Calculated properties

[r²SCAN+D3] W2BiSmO9 (Pnma): lattice constant a = 32.334 Å, lattice constant b = 5.651 Å, lattice constant c = 3.992 Å [experiment: a = 32.38, b = 5.664, c = 3.996 Å (293 K, diffraction, on the paper's own axes)]
[r²SCAN-L] A15 AlNb3: formation energy = -0.21 eV per atom [experiment: formation enthalpy -77 kJ/mol (powder, 298 K, Knudsen effusion vapour pressure)]
[RPBE, under hydrostatic pressure] orthorhombic LaGaO3 (Pnma): bulk modulus = 140 GPa [experiment: bulk modulus 172 GPa (isothermal equation of state from diffraction to 2.2 GPa)]
[vdW-DF2] CoPt3 (Pm-3m): net magnetic moment = 0.74 μB per atom [experiment: saturation moment per atom 0.7 μB]
[r²SCANh] bcc Cr: elastic constant C33 = 272 GPa, elastic constant C44 = 112 GPa, elastic constant C66 = 112 GPa [experiment: C44 101 GPa (single crystal)]
[revPBE] 1T-ZrSe2 (P-3m1) (remark: it relaxed far from the starting structure): lattice constant a = 3.828 Å, lattice constant c = 9.027 Å [experiment: a = 3.8 Å (CdI2 type)]
[PBEsol] Cd4As2I3 (Pa-3): lattice constant a = 12.960 Å [experiment: a = 12.993 Å (single crystal, X-ray diffraction)]
[vdW-DF3-opt2] quartz-type GaAsO4: isotropic shear modulus = 21.0 GPa, isotropic Young's modulus = 53.1 GPa, isotropic Poisson's ratio = 0.261, elastic constant C11 = 53.0 GPa, elastic constant C12 = 22.4 GPa, elastic constant C13 = 24.4 GPa [experiment: C11 59.3 GPa (by Brillouin spectroscopy, on a single crystal), C12 21.1 GPa (single crystal, Brillouin spectroscopy)]
[RPBE] chalcopyrite CdSiAs2 (I-42d): formation energy = -0.11 eV per atom [experiment: formation enthalpy -74.5 kJ/mol]
[PBEsol] SmNaP2S6 (P2_1/c): lattice constant a = 11.590 Å, cell angle β = 111.87 degrees
[r²SCAN] hematite (Fe2O3): volume = 9.9 Å³ per atom [experiment: volume 10.06 Å³/atom (diffraction)]
[PBE+D3] Fe2SrAs2 (I4/mmm): lattice constant a = 3.892 Å, lattice constant c = 11.877 Å [experiment: a = 3.92, c = 12.4 Å (tetragonal, 300 K)]
[r²SCAN+D4] MgAl2O4 spinel (Fd-3m): static dielectric constant = 7.8 [experiment: static permittivity 8.4 (spinel, single crystal, 298 K, at 1 MHz)]
[HSE06+D3] inverse spinel Fe3O4 (remark: D3 may have made this false): volume = 10.5 Å³ per atom [experiment: volume 10.56 Å³/atom (diffraction)]
[RPBE] TiN: formation energy = -1.52 eV per atom [experiment: formation enthalpy -338 kJ/mol (cubic, 298 K)]
[r²SCAN] BaMgF4 (Cmc21): cohesive energy = 5.22 eV per atom